Simulation summary

formula	space group	theory	atomic volume [Å³/atom]	experimental value
monoclinic Cs2Cu4ClF11	P21	r²SCAN	15.6	-
AgCd2InSe4	I-4	PBEsol	27.7	-
hexagonal Ni6Ga2Si	P-62m	PBE	11.7	-
orthorhombic CsKCoO3	Cmcm	r2SCAN+U	17.4	-
trigonal Eu2PF2	P-3m1	PBE	20.1	-
cubic LiHfPtIn	F-43m	rev-vdW-DF2	16.9	-
monoclinic ZnCo2O3	Cc	PBE+U	12.3	-
Na3GdMn2O6	C2/m	r2SCAN+U+rVV10	11.8	-
tetragonal Ba3In2O5Cl2	I4/mmm	r²SCAN	18.9	volume = 18.64 Å³/atom (diffraction)
CsCuI2	I-4m2	r²SCAN	37.1	-
orthorhombic Cs2O	Pnnm	r2SCAN+rVV10	31.2	Cs2O (R-3m): volume = 33.10 Å³/atom (diffraction)
tetragonal Pd6CdAl	P4/mmm	r²SCAN	15.2	-
tetragonal CsCuBr3	I4/mmm	HSEsol	30.0	CsCuBr3 (C2221): volume = 30.98 Å³/atom (diffraction)
rhombohedral FeOsCl6	R-3	r2SCAN+U	21.7	-
orthorhombic AcNbO4	Cmc21	PBE0	14.1	-
orthorhombic Rb2AlS2I	Cccm	HSEsol	32.4	-
orthorhombic Hf3BeN	Cmcm	r²SCAN	15.4	-
RbSnCl3	P213	r²SCAN	37.7	-
Tl2CoI4	P21	r²SCAN	40.7	-
Ti2VB3H3	P-3m1	PBE	7.6	-
monoclinic Cs5Ni2B3O10	P2	r2SCAN+U	22.4	-
tetragonal Ta3Mn3C	P4mm	r²SCAN	14.3	-
U10C2S3	P-3m1	r²SCAN	18.0	-
K3OCl	R-3c	r²SCAN	26.8	-